Computed values

KCu3S2 (C2/m)
functional: PBEsol
theoretical least direct gap: 0.51 eV
measured: band gap = 1.46 eV (powder, UV-vis absorption)

PbBrF (P4/nmm)
functional: r2SCAN
theoretical least direct gap: 2.97 eV

triclinic BiAgP2S6 (P-1)
functional: HSE06, corrected for spin-orbit coupling
remark: it relaxed far from the starting structure
theoretical least direct gap: 1.94 eV
measured: band gap = 1.7 eV (powder, 295 K, diffuse reflectance)

KInS2 (C2/c), on the r2SCAN+rVV10 structure
functional: HSE06 with spin-orbit coupling
theoretical least direct gap: 3.22 eV